Computed values

When BeZn₃Te₄ (beryllium zinc telluride) (P4̄3m) (biaxial ε∥ = +0.75%, (111) plane) is calculated with PBEsol (remark: without LO-TO splitting), the highest optical phonon frequency at Γ is 428 1/cm. We ran HSE06 on Ta2VC3 (P-3m1) and found that its lowest zone-centre optic mode frequency (negative when imaginary) is 105.4 1/cm. When Ba4SSe3 (Pmmm) is calculated with r2SCAN, the cell length a is 4.658 angstrom, the lattice parameter b is 6.597 angstrom, the unit-cell edge length c is 9.325 angstrom, the calculated density is 4.742 g/cm^3, the average nearest-neighbor distance is 3.275 angstrom and the mean interatomic distance between barium and its 6 nearest neighbouring atoms is 3.297 angstrom. We ran optB88-vdW on HfZr₂C₂ (hafnium zirconium carbide) (R3̄m) (using the HfTi₂C₂ cell parameters) and found that its density of electronic states g(E) within roughly 0.2 eV on either side of the Fermi level is 0.384 states/eV per atom. When CaCu2SeS (C2/m) is calculated with DD-RSH-CAM, the calculated Eg is 2.56 eV. When YNi₂Ge₂ (yttrium nickel germanide) (I4/mmm) is calculated with PBEsol, the ρ0λ along c is 9.434 10⁻¹⁶ Ω m². We ran r²SCAN-L on Cs2InScS4 (P-3m1) and found that its V/N is 26.3 Å^3/atom. We ran r2SCAN on GeSn₂SiO₈ (Cmm2) (using the HfSn₂SiO₈ cell parameters) and found that its calculated Eg is 1.44 eV. We ran mTASK on LiO (P42/mnm) and found that its median ħω of optical transitions is 12.91 eV. When BaCa₂ZnO₄ (barium calcium zinc oxide) (Cmmm) is calculated with PBEsol, the shear sound speed (polycrystalline) is 2.446 km s⁻¹ and the Debye temperature ΘD from the average sound velocity is 339.2 K. We ran rVV10 on TaPt₂S₃TeSe₂ (Cm) and found that its density of electronic states g(E) within roughly 0.4 eV on either side of the Fermi level is 0.410 states/eV per atom, its Voigt–Reuss–Hill shear modulus is 22.13 GPa, its polycrystalline Young's modulus (Hill) is 56.51 GPa, its ω_max(Γ) of the simulation cell is 353.2 1/cm, its ΔE_mix vs. Cm TaPt₂S₃Se₃ and Cm TaPt₂S₃Te₃ is -22.09 meV/atom and its ν (Hill average) is 0.277. In the lab, PbO (P4/nmm) shows a volume of 19.64 Å³/atom (diffraction). When tetragonal lead monoxide is calculated with LDA, the V/N is 19.4 Å^3/atom. When CsLiGeF6 (P312) (+3% biaxial strain in the (0001) plane) is calculated with PBEsol, the lowest zone-centre optic mode frequency (negative when imaginary) is 44.71 1/cm. We ran HSEsol on In₄NP₃ (R3m) (biaxial ε∥ = +3%, (0001) plane) and found that its strain energy Es is 19.04 meV/atom and its ⟨σ∥⟩ (tension positive) is 4.374 GPa. When Mg₂CdSe₂Te (Cmc2₁) (under uniaxial strain of -1% in the [100] direction) is calculated with PBEsol, the εs is 8.6. When Ti₂Mo₂C₃ (titanium molybdenum carbide) (C2/m) is calculated with HISS, the calculated Eg is 0.00 eV. We ran PET-OMat-S (machine-learned potential) on ErPtP (erbium platinum phosphide) (F4̄3m) and found that its vL (polycrystal) is 3.741 km s⁻¹, its shear sound speed (polycrystalline) is 1.548 km s⁻¹ and its Debye temperature ΘD from the average sound velocity is 190.4 K. We ran BEEF-vdW on BaOsO3 (Pm-3m) (at 16 GPa) (remark: without LO-TO splitting) and found that its highest optical phonon frequency at Γ is 650 1/cm. When Cs₄RbCuO₂Te (P4/mmm) (shear strain of +1.12% between the [110] and [001] directions) is calculated with HISS, the calculated lowest direct bandgap is 2.471 eV, the strain energy Es is 0.080 meV/atom and the shear stress σs is 0.063 GPa. When CaCd2Zn2Se5 (R3m) is calculated with HSE06, the calculated Eg is 1.73 eV. In experiments on VB (Cmcm), the volume is 9.43 Å³/atom (diffraction). We ran optB88-vdW on CrB-type vanadium monoboride and found that its V/N is 9.1 Å^3/atom. When CaGa₂ intermetallic (P6₃/mmc) is calculated with HSE06, the density of electronic states g(E) within roughly 0.4 eV on either side of the Fermi level is 0.096 states/eV per atom. We ran PBEsol+DMFT on PdNiO2 (R-3m) (+0.5% biaxial strain in the (0001) plane) and found that its long-time d-shell moment in the paramagnet (maximum over sites) is 1.046 Bohr magnetons, its maximum equal-time d-shell moment is 1.525 Bohr magnetons and its quasiparticle mass renormalization is 3.089. We ran PBEsol on CoCuAl5 (Cm) (remark: without LO-TO splitting) and found that its highest optical phonon frequency at Γ is 403 1/cm. When ZrPt (Pm-3m) is measured, the volume is 18.13 Å³/atom (diffraction). When ZrPt (Pmma) is calculated with HISS, the V/N is 18.0 Å^3/atom. We ran mBEEF on zinc(II) oxide (F4̄3m) (under uniaxial strain of -1.2% in the [001] direction) and found that its strain energy Es is 0.142 meV/atom and its uniaxial stress σ (positive in tension) is 0.775 GPa. We ran PBEsol on In₃AlAsSb₃ (Amm2) and found that its Debye temperature ΘD from the average sound velocity is 220.3 K. When Cs₂Fe₄Se₃S (Amm2) is calculated with PBEsol, the V/N is 20.0 Å^3/atom. We ran r2SCAN on MoPt₂Ni₂ intermetallic (C2/m) and found that its density of electronic states g(E) within roughly 0.2 eV on either side of the Fermi level is 0.815 states/eV per atom. When Pr₂Cu₂GeSn (P6̄m2) is calculated with LDA, the density of electronic states g(E) within roughly 0.2 eV on either side of the Fermi level is 4.415 states/eV per atom, the spin polarization near EF is 95.82 % and the highest spin magnetic moment among all atomic sites is 2.012 Bohr magnetons. When ScTiCo₄Al₂ intermetallic (P4/mmm) is calculated with r2SCAN, the formation energy per atom is -0.52 eV per atom. We ran HSE06 on La₂RuLi₃ intermetallic (R3̄m) (remark: doubtful: it includes the strain energy of another functional's geometry) and found that its formation energy per atom is -0.02 eV per atom.